CsNa<sub>2</sub>BO<sub>3</sub>(100) (No. 59), film thickness 8.8 Å by HSE06@PBE => calculated E<sub>gap</sub> 3.33 eV
perovskite NaSbO<sub>3</sub>(100) (No. 62), film thickness 5.5 Å by r2SCAN => calculated E<sub>gap</sub> 1.81 eV [experiment: bulk NaSbO3 (ilmenite, R-3): band gap = 3.6 eV]
InCu<sub>3</sub>O<sub>2</sub> (No. 166), P<sub>O</sub>, sublattice concentration 1/8 by PBEsol => average DOS within approximately ±0.4 eV of the Fermi level 0.148 states/eV per atom
GePb<sub>3</sub>C<sub>3</sub>Sn (No. 25) by MACE-MPA-0 (machine-learned potential) => V/N 20.7 Å3/atom
4H-GaSe, two-dimensional (2D) nanosheet, layer number N = 1 by LDA => E<sub>vac</sub> − E<sub>VBM</sub> 6.08 eV [experiment: GaSe (P-6m2): ionisation energy = 5.4 eV (ultraviolet photoemission in ultrahigh vacuum)]
NaLi<sub>3</sub>H<sub>8</sub>O<sub>4</sub>Cl<sub>4</sub> (No. 12) by PBE => mean interatomic distance between lithium and its 2 nearest neighbouring atoms 2.051 Å, mean interatomic distance between sodium and its 2 nearest neighbouring atoms 2.400 Å
LiBi(110) (No. 123), film thickness 4.7 Å by PBE (remark: doubtful) => average DOS within approximately ±0.2 eV of the Fermi level 0.429 states/eV per atom
TaWMoP<sub>3</sub> (No. 156) by PBEsol => formation energy per atom -0.75 eV atom⁻¹
VS<sub>2</sub> (No. 164) by PBE+D3(BJ) => formation energy per atom -0.99 eV atom⁻¹
InBTeF<sub>4</sub> (No. 216) by r2SCAN => average DOS within approximately ±0.4 eV of the Fermi level 0.090 states/eV per atom
Ti<sub>2</sub>SiGeN<sub>4</sub>O<sub>2</sub> (No. 1) by PBEsol => calculated E<sub>gap</sub> 2.48 eV
Y<sub>4</sub>AlGaN<sub>6</sub> (No. 146) by PET-OMat-S+D3(BJ) (machine-learned potential) => formation energy per atom -1.36 eV atom⁻¹
Ti3Pb (P63/mmc), (0001) surface, 4.7 Å film by r2SCAN => average nearest-neighbor distance ⟨d<sub>NN</sub>⟩ 2.780 Å, film thickness measured between the outermost atomic centers 3.240 Å, closest atom–atom distance 2.692 Å
ZrSiN<sub>2</sub>O (No. 9) by PBE (remark: doubtful) => direction-averaged hole mass m<sub>h</sub> (harmonic mean) 1.965 m_e
Ti<sub>2</sub>SiGe (No. 12) by LDA => average DOS within approximately ±0.2 eV of the Fermi level 0.476 states/eV per atom, mean Fermi speed 3.713 10⁵ m/s
ZnScGaO<sub>4</sub> (No. 160), V<sub>Zn</sub><sup>0</sup>, cell size N<sub>atoms</sub> = 28 by PBEsol => net spin magnetic moment per cell 2 μ_B, maximum site-projected spin moment 0.397 μ_B
Nb<sub>4</sub>BCP<sub>2</sub> (No. 164), V<sub>C</sub><sup>0</sup>, cell size N<sub>atoms</sub> = 32 by PBEsol => average DOS within approximately ±0.4 eV of the Fermi level 0.340 states/eV per atom
In<sub>4</sub>GaP<sub>5</sub>(100) (No. 44), film thickness 8.2 Å by PBE (remark: doubtful: it includes the strain energy of another functional's geometry) => surface energy per unit area 0.62 J m⁻²
SiC (No. 6) by PBE => average DOS within approximately ±0.4 eV of the Fermi level 0.117 states/eV per atom
Pt2GeSi (P21/m), (010) surface, 3.7 Å film by RPBE => vacuum work function 4.75 eV
Ga<sub>5</sub>As<sub>2</sub>Sb<sub>3</sub>(100) (No. 44), film thickness 6.3 Å by WC (remark: doubtful: it includes the strain energy of another functional's geometry) => surface energy per unit area 0.64 J m⁻²
monoclinic Ga<sub>2</sub>S<sub>3</sub>(010) (No. 9), film thickness 6.6 Å by PBE => CBM depth below vacuum 4.14 eV
InGaP<sub>2</sub> (No. 8) by PBEsol => formation energy per atom -0.29 eV atom⁻¹
BaCa<sub>3</sub>F<sub>4</sub>Cl<sub>4</sub> (No. 107) by r2SCAN => mean electronic dielectric constant ε<sub>∞</sub> 2.866, zero-frequency electronic refractive index (directional average) 1.693, linear birefringence (e-ray index minus o-ray index) -0.027
Mg (Im-3m) by PBEsol => calculated E<sub>gap</sub> 0.00 eV [experiment: Mg (hex, P63/mmc): band gap = 0 eV (a metal, no gap)]
PdNiGe (No. 129), Co<sub>Ni</sub>, dopant: Co, 25% by PBEsol => unit-cell parameter a 3.573 Å, cell length c 6.231 Å, average distance from the impurity site to the 8 nearest atoms 2.416 Å, atomic volume change ΔΩ/Ω<sub>0</sub> -0.225 %
Ga<sub>3</sub>SeS<sub>2</sub> (No. 12), two-dimensional (2D) nanosheet, layer number N = 1 by PBE+D3(BJ) => CBM depth below vacuum 3.87 eV
Mo2S3Se (P-3m1), Bi substituting for Se, 1 in 6 by PBE+D3(BJ) (remark: doubtful) => net spin magnetic moment per cell 0.263 μ_B, maximum site-projected spin moment 0.037 μ_B
WS<sub>2</sub> (No. 194), two-dimensional (2D) nanosheet, thickness of 4 layers by rev-vdW-DF2 => CBM depth below vacuum 4.29 eV [experiment: WS2 (R3m): electron affinity = 3.62 eV (film, 1 layer, inverse photoemission with UPS)]
sodalite-type MgO(001), film thickness 9.4 Å by revTPSS => E<sub>vac</sub> − E<sub>VBM</sub> 4.29 eV [experiment: MgO (Fm-3m): ionisation energy = 6.7 eV (MIES)]
cubic CsCdBr<sub>3</sub> by PBEsol => V/N 33.0 Å3/atom [experiment: volume = 30.28 Å³/atom (diffraction)]
Cs2Au2I5Cl (I4mm) by r2SCAN (remark: doubtful: it includes the strain energy of another functional's geometry) => mixing energy relative to CsAuCl<sub>3</sub> and CsAuI<sub>3</sub> in the I4/mmm structure 2.839 meV/atom